Fe3Si (space group Fm-3m), spins alternating (110) planes | r2SCAN | calculated electronic band gap 0.00 eV [experiment: Fe3Si (Fm-3m): band gap = 0 eV (metallic, no gap)]
LuScGe₂O₇ (space group C2) | r2SCAN (remark: doubtful) | reciprocal of the direction-averaged inverse hole effective mass 2.403 m_0
Al₃B₃Sb₄As₂ (space group P3m1), ε_biax = -1.6% in the (0001) plane | PBEsol | mean atomic volume 21.0 Å^3/atom
Pb₂STe (space group R3m) | PBEsol | electron band mass 0.12 m_0
MgCo2AsP (space group I4mm) | AM05 (remark: doubtful: it includes the strain energy of another functional's geometry) | formation energy per atom -0.50 eV per atom
CO₂ (carbon dioxide) (space group P4₂/mnm), at p = 2 GPa | LDA (remark: without LO-TO splitting) | ω_max(Γ) 2443 cm-1 [experiment: CO2 (alpha-CO2 (cubic), Pa-3): highest zone-centre phonon = 2344 cm⁻¹ (film, 65 K, infrared transmission spectroscopy)]
NiAlSn (space group I4mm) | r2SCAN | mean atomic volume 17.1 Å^3/atom
AgNiRhCl6 (space group P-31m), on the lattice of KNiRhCl6 | M05-2X | net magnetization 0.22 Bohr magnetons per atom